DFT results

tetragonal PtS (platinum(II) sulfide) (space group P42/mmc) by M11 -> calculated bandgap 6.17 eV [measured: optical gap 0.8 eV (300 K, direct)]
hexagonal AuTi4SiN2 (space group P-6m2) by r2SCAN+SOC -> calculated bandgap 0.00 eV
V2WMo (space group Fm-3m), at 3 GPa by LAK -> calculated bandgap 0.00 eV
tetragonal HgRbCsTe (space group I-4m2) by hybrid DFT (HSE06) -> calculated bandgap 2.53 eV
tetragonal PbSr3Se4 (space group P4/mmm), -0.5% biaxial strain parallel to (001) by r2SCAN+rVV10 -> calculated bandgap 1.55 eV
hexagonal Cr3N (space group P6322), under biaxial strain of -4.5% in the (0001) plane, other dimensions fixed by DFT (PBEsol) -> calculated bandgap 0.00 eV
tetragonal InPdCa2 (space group P4/mmm) by hybrid DFT (HSE06) -> calculated bandgap 0.00 eV
hexagonal W2N (ditungsten nitride) (space group P63/mmc), under biaxial strain of +1.6% in the (0001) plane, other dimensions fixed by hybrid DFT (HSE06) -> calculated bandgap 0.00 eV
cubic PbMgF6 (space group Fm-3m) by hybrid DFT (HSE06) -> calculated bandgap 5.30 eV
rhombohedral BaBiO3 (space group R-3), +1.5% biaxial strain in the (11-20) plane by MN15-L (remark: doubtful: the cells may differ in a second way, such as a distortion that only some of them made, so their differences needn't come from the stated change) -> calculated bandgap 0.40 eV
orthorhombic Cu4K4SeS3 (space group Imm2), -2.4% biaxial strain parallel to (010) by hybrid DFT (HSE06) -> calculated bandgap 1.40 eV
AuAlS2 (space group R-3m), +1% biaxial strain in the (0001) plane by r2SCAN0 -> calculated bandgap 3.50 eV
Co2FeGa (space group P4/mmm) by HISS -> calculated bandgap 0.00 eV [measured: Co2FeGa (Fm-3m): band gap 0 eV (metallic, no gap)]
Mo4SnPb3O16 (space group R3) by DD-RSH-CAM -> calculated bandgap 5.51 eV
rhombohedral ZnAg2Sr (space group R-3m) by hybrid DFT (HSE06) -> calculated bandgap 0.00 eV
tetragonal LiPt4Cd3 (space group I4/mmm), lattice fixed to that of Cd3Pt4In by hybrid DFT (HSE06) -> calculated bandgap 0.00 eV
monoclinic Sr2V2O7 (strontium pyrovanadate) (space group C2/m), lattice fixed to that of Ba2V2O7 by PBEsol0 -> calculated bandgap 5.56 eV [measured: unstrained Sr2V2O7 (P-1): band gap 2.97 eV (powder, UV-visible absorption edge)]
B2 nickel monoaluminide (space group Pm-3m), sheared by +1.5% between the [110] and [001] axes by DFT (PBEsol) -> calculated bandgap 0.00 eV [measured: unstrained NiAl (CsCl structure, Pm-3m): band gap 0 eV (metallic, no gap)]
tetragonal Ni2PtCoFe2 (space group P4mm), -0.8% biaxial strain parallel to (110) by hybrid DFT (HSE06) (remark: doubtful: it relaxed to a cell whose proportions differ from the given one's by over 8%) -> calculated bandgap 0.00 eV
monoclinic ordered Ba0.75Sr0.25C2 (space group C2) by GW (G0W0@r2SCAN) -> calculated bandgap 4.17 eV
monoclinic Pb3SnF4Br4 (space group Cm), uniaxial [010] strain of +0.8% by DD-RSH-CAM+SOC -> calculated bandgap 3.46 eV
rhombohedral Hg2Zn2STe3 (space group R3m), lattice fixed to that of Cd2Hg2STe3 by DFT (PBEsol) -> calculated bandgap 0.00 eV
rhombohedral CO2 (carbon dioxide) (space group R-3c), P = 1 GPa by HSE06+D3(BJ) -> calculated bandgap 8.54 eV
rhombohedral AlInSc2N4 (space group R-3m) by hybrid DFT (HSE06) -> calculated bandgap 2.54 eV